Lattice constant a, by material and method

CsCrF4 (P-62m)
- calculated, DFT (PBEsol): 9.551 Å
- calculated, PBE+U: 9.834 Å
- experiment: 9.619 Å (powder, 298 K, X-ray Rietveld)
- experiment: 9.65 Å (hexagonal, 298 K, X-ray diffraction)

half-Heusler ScAuSn (F-43m)
- calculated, DFT (PBEsol): 6.419 Å
- calculated, DFT (PBE): 6.512 Å
- calculated, hybrid DFT (HSE06): 6.461 Å
- calculated, DFT (r2SCAN): 6.464 Å
- experiment: 6.419 Å (MgAgAs type)
- experiment: 6.422 Å (MgAgAs type, X-ray powder diffraction)

γ-TiCu (P4/nmm)
- calculated, DFT (PBE): 3.124 Å
- calculated, DFT (r2SCAN): 3.102 Å
- calculated, DFT (PBEsol): 3.077 Å
- experiment: 3.107 Å (γ, B11)
- experiment: 3.12 Å (B11)
- experiment: 3.11 Å (TiCu type (B11), Ti-rich side)

MnSb (P63/mmc)
- calculated, DFT (PBEsol): 3.99 Å
- experiment: 4.12 Å (NiAs type, composition may deviate from nominal)
- experiment: 4.14 Å (hexagonal, X-ray diffraction)
- experiment: 4.13 Å

NbFeB (P-62m)
- calculated, DFT (PBE): 5.978 Å
- calculated, DFT (PBEsol): 5.92 Å
- experiment: 6.015 Å (diffraction)

cubic CsK2Sb
- calculated, hybrid DFT (HSE06): 8.685 Å
- calculated, DFT (PBEsol): 8.554 Å
- calculated, DFT (r2SCAN): 8.647 Å
- experiment: 8.61 Å (DO3 type, cubic)

HgBr (I4/mmm)
- calculated, r²SCAN+D3(BJ): 4.643 Å
- calculated, HSE06+D3: 4.761 Å
- experiment: 4.65 Å (tetragonal, single crystal)

Nd3SnN (Pm-3m)
- calculated, DFT (PBEsol): 4.866 Å
- experiment: 4.947 Å (X-ray powder diffraction)

TaIrGe (F-43m)
- calculated, DFT (r2SCAN): 5.984 Å
- experiment: 5.965 Å (powder X-ray diffraction)
- experiment: 5.966 Å (cubic half-Heusler (LiAlSi-type), powder XRD)

MnRhCoGe (F-43m)
- calculated, DFT (PBEsol): 5.847 Å
- calculated, DFT (r2SCAN): 5.894 Å
- experiment: 5.89 Å (LiMgPdSn-type (Y-type) cubic Heusler, 300 K, powder XRD)

ScV2Ga4 (I4/mmm)
- calculated, DFT (r2SCAN): 6.448 Å
- experiment: 6.432 Å (experimental value quoted from Grin et al.)

CaSe (Fm-3m)
- calculated, DFT (LDA): 5.803 Å
- experiment: 5.924 Å
- experiment: 5.91 Å (host lattice for dilute Eu2+ doping)
- experiment: 5.912 Å

YB6 (Pm-3m)
- calculated, PBE+D3: 4.067 Å
- calculated, DFT (r2SCAN): 4.089 Å
- calculated, PBE0: 4.08 Å
- calculated, DFT (PBEsol): 4.076 Å
- calculated, r²SCAN+D3: 4.075 Å
- calculated, DFT (PBE): 4.098 Å
- calculated, DFT (LDA): 4.041 Å
- calculated, hybrid DFT (HSE06): 4.082 Å
- experiment: 4.08 Å (CaB6 type)
- experiment: 4.07 Å (D2_1 (CaB6 type))
- experiment: 4.103 Å (polycrystal)

Sc6RhTe2 (P-62m)
- calculated, DFT (PBEsol): 7.705 Å
- experiment: 7.718 Å (diffraction)
- experiment: 7.74 Å (polycrystal, 295 K, powder X-ray diffraction)

ThNiIn (P-62m)
- calculated, DFT (r2SCAN): 7.321 Å
- experiment: 7.367 Å (Fe2P type, along a)

vacancy-ordered double perovskite Rb2TeCl6 (Fm-3m)
- calculated, DFT (PBE): 10.5 Å
- calculated, DFT (r2SCAN): 10.28 Å
- calculated, DFT (PBEsol): 10.2 Å
- experiment: 10.25 Å (K2PtCl6 type (J1_1))
- experiment: 10.233 Å (K2PtCl6 type, single crystal, Weissenberg and precession X-ray)
- experiment: 10.257 Å (K2PtCl6 type, 298 K, X-ray powder diffraction)